Simulation summary

crystal & symmetry & system & method & volume per atom [A^3/atom] & lab value \\
\hline
Ba$_3$Pb$_3$Ta$_4$S$_{16}$ & No. 12 & - & PBEsol & 27.4 & - \\
Pb$_7$SeTe$_6$ & No. 12 & +1.6% biaxial strain in the (001) plane & GFN1-xTB (tight binding) & 29.8 & - \\
PbBi$_2$SnO$_6$ & No. 155 & at 7.5 GPa & PET-OMAD-S (machine-learned potential) & 15.1 & - \\
CsMn2P2 & I4/mmm & - & MACE-MPA-0 (machine-learned potential) & 21.5 & volume = 23.87 Å³/atom (diffraction) \\